compound & symmetry & case & theory & remark & result & expt. \\
\hline
GeSi5 & P3m1 & -2% uniaxial strain along [0001] & DFT-PBE & - & mean transverse strain 0.337 % & - \\
ZrGa2-type TiAl2 & - & (001) in-plane biaxial strain of -2.4% & DFT-PBE & - & lattice constant a 3.839 Å; lattice constant b 11.86 Å; lattice constant c 4.076 Å; density 3.643 g/cm³; mean distance to the nearest neighbour 2.688 Å; shortest distance from Ti to its first shell of neighbours 2.677 Å & TiAl2 (Cmmm): a = 3.959, b = 12.094 Å (diffraction, on the paper's own axes); unstrained TiAl2 (I41/amd): density 3.512 g/cm³ (X-ray density) \\
ordered Al0.5In1.5O3 & R32 & ordering with R3 symmetry, 38% of pairs unlike & DFT (LDA) & doubtful & hole mass (harmonic mean over directions) 3.478 m_e & - \\
Sc4AlN5 & R-3m & - & DFT-PBE & - & bulk modulus 206 GPa & - \\
hexagonal Mg2Ni & - & uniaxial [0001] strain of -3%, laterally clamped & DFT (LDA) & - & mean distance to the nearest neighbour 2.565 Å; shortest distance from Ni to its first shell of neighbours 2.538 Å; longest distance from Ni to its first shell of neighbours 2.615 Å & - \\
ordered Sn0.5GeSi1.5N4 & C2/m & +3.6% uniaxial deformation along [100] & PET-OMat-S (machine-learned potential) & - & energy relative to the unstrained cell 16.59 meV/atom; uniaxial stress, positive in tension 14.29 GPa & - \\
TiPt2Pd & P4mm & - & DFT-PBEsol & - & mean Fermi velocity 3.821 10⁵ m/s; largest spin moment on one atom 0.000 μB; spin polarisation near the Fermi level -0.99 % & - \\
cinnabar HgTe & - & -2.25% uniaxial deformation along [1-100] & DFT-PBEsol & - & volume 29.6 Å³/atom & unstrained HgTe (F-43m): volume 34.01 Å³/atom (diffraction) \\